tetragonal MgHgSe$_{2}$ (I-42d), (1 1 0) surface plane, slab thickness = 10.6 Å | HSE | calculated energy band gap 2.22 eV
rhombohedral Ag$_{2}$Cu$_{5}$ (R-3m) | MACE-MPA-0 (machine-learned potential) | incompressibility 113 GPa
SrAl, (11-20) film, about 9 Å thick, with Sn for the outermost Al | BEEF-vdW | density of states within about 0.2 eV of the Fermi energy 0.554 states/eV per atom
chalcopyrite CuInTe$_{2}$, Lu substitutional on In, 1/8 substitution | HSE | calculated maximum gap around the Fermi energy 1.186 eV | calculated highest occupied to lowest unoccupied eigenvalue gap 1.186 eV [measured: undoped CuInTe2 (I-42d): band gap 1.06 eV]